DFT results

We ran PBE+D3 on the (100) beta-AgMgSb surface (4.5 Å thick) (remark: doubtful: the gap is so narrow that the bands may be crossed or inverted) and found that its calculated Eg is 0.04 eV. In the lab, bulk AgMgSb (I-4c2) shows a band gap of 0.16 eV (estimate from experiment). When the (100) tetragonal Co2NiSi6 surface (I4/mmm) (7.5 Å thick) is calculated with DFT (LDA) (remark: doubtful: it includes the strain energy of another functional's geometry), the surface energy γ is 2.02 J m⁻². We ran DFT (LDA) on neutral N at an interstitial site in rhombohedral Sb (R-3m) (cell size N_atoms = 32) and found that its electronic density of states near the Fermi level (within about 0.4 eV) is 0.281 states/eV per atom. When an ultrathin sheet of NbPdS6Ta is calculated with DFT (r2SCAN), the electronic density of states near the Fermi level (within about 0.4 eV) is 0.119 states/eV per atom. When tetragonal FeMnNi9Pt (P4mm) is calculated with DFT-PBE, the formation energy per atom is -0.08 eV per atom. When monoclinic ordered Mg0.5Zn0.5S0.5Se0.5 (Cm) is calculated with PET-MAD-S 1.6 (machine-learned potential), the volume per atom is 22.7 Å^3/atom. We ran DFT-PBEsol on LiSbSe2 (I41/amd) and found that its formation energy per atom is -0.66 eV per atom. We ran DFT-PBEsol on the (11-20) trigonal As3GaIn2 surface (P3m1) (6.3 Å thick) and found that its surface energy γ is 0.60 J m⁻². When an ultrathin sheet of PtS2SeSnTe is calculated with DFT-PBEsol, the E_mix (reference: SnPtS2Se2 and SnPtS2Te2 sheets of the same type) is 1.446 meV atom⁻¹. When a slab model of the (100) surface of ordered Sn0.5Ge0.5 (thickness ~11 Å, Pb replacing the outermost Sn atoms) is calculated with DFT (r2SCAN), the calculated Eg is 0.00 eV. We ran PBEsol+D3 on rhombohedral CaCdO6Sn2 (R3) and found that its formation energy per atom is -2.00 eV per atom. We ran MACE-MPA-0 (machine-learned potential) on the (100) tetragonal Al2As3Ga surface (I-4m2) (6.0 Å thick) and found that its surface energy γ is 0.63 J m⁻².